First-principles data

The (112̄0) facet of ordered AlAs₀.₂Sb₀.₈ in R3m (slab thickness = 8.6 Å) was studied in GGA-PBE, where its ionization potential equals 4.96 eV.

The (110) facet of chalcopyrite CuAlS₂ (slab thickness = 7.5 Å) was studied in GGA-PBE, where its ionization potential equals 5.53 eV.

The (001) surface of InGaAlN3 in P21 (9.8 Å film) was studied in PBE+D3, where its ionization potential equals 6.02 eV.

The (010) surface of BaSbBr in Fdd2 (7.7 Å film) was studied in GGA-PBEsol, where its ionization potential equals 3.24 eV.

A (001) thin film of YN (t ≈ 15 Å, outermost Y atoms replaced with Sc) was studied in DFT-LDA, where its ionization potential equals 4.59 eV.

The (112̄0) facet of HfSiC₂ in P6₃mc (slab thickness = 6.6 Å) was studied in GGA-PBEsol, where its ionization potential equals 3.74 eV.

Within GGA-PBEsol, a sheet of Hf2ZrTiS8 is found to have an ionization potential of 6.16 eV.

Within r2SCAN+rVV10, a freestanding sheet of beta-V₂O₅ in P2₁/m (2 monolayers) is found to have an ionization potential of 9.20 eV.

A freestanding sheet of ordered GeS₀.₅Se₀.₅ in P2₁/m (2 monolayers) was studied in rev-vdW-DF2, where its ionization potential equals 4.89 eV. As measured, GeS0.5Se0.5 (alloy, Pnma) has an ionisation energy of 5.6 eV (XPS).

The (112̄0) facet of Al₂NP in P3m1 (slab thickness = 5.2 Å) was studied in HSE06 hybrid DFT, where its ionization potential equals 5.94 eV.

A freestanding sheet of Sb₂Te₃ was studied in r2SCAN meta-GGA, where its ionization potential equals 4.88 eV.

A (110) thin film of PbSnTe₂ (≈10-Å-thick layer, film plane {100} in the underlying cubic frame) was studied in HSE06@PBE, where its ionization potential equals 4.09 eV.

The (110) facet of monoclinic In₂Ge₂O₇ (slab thickness = 16.0 Å) was studied in GGA-PBE, where its ionization potential equals 7.37 eV.

Within HSE06 hybrid DFT, the (100) surface of TiO2(B) in C2/m (17.3 Å film) is found to have an ionization potential of 8.49 eV. When TiO2 (anatase, I41/amd) is measured, the ionisation energy is 7.3 eV (valence band maximum relative to vacuum).

The (110) facet of CuInTe₂ in I4̄2d (slab thickness = 8.7 Å) was studied in RPBE, where its ionization potential equals 4.72 eV.

The (101̄0) facet of 2H-SiC in P6₃mc (film thickness: 10.7 Å, termination: H) was studied in HSE06@PBE, where its ionization potential equals 5.53 eV.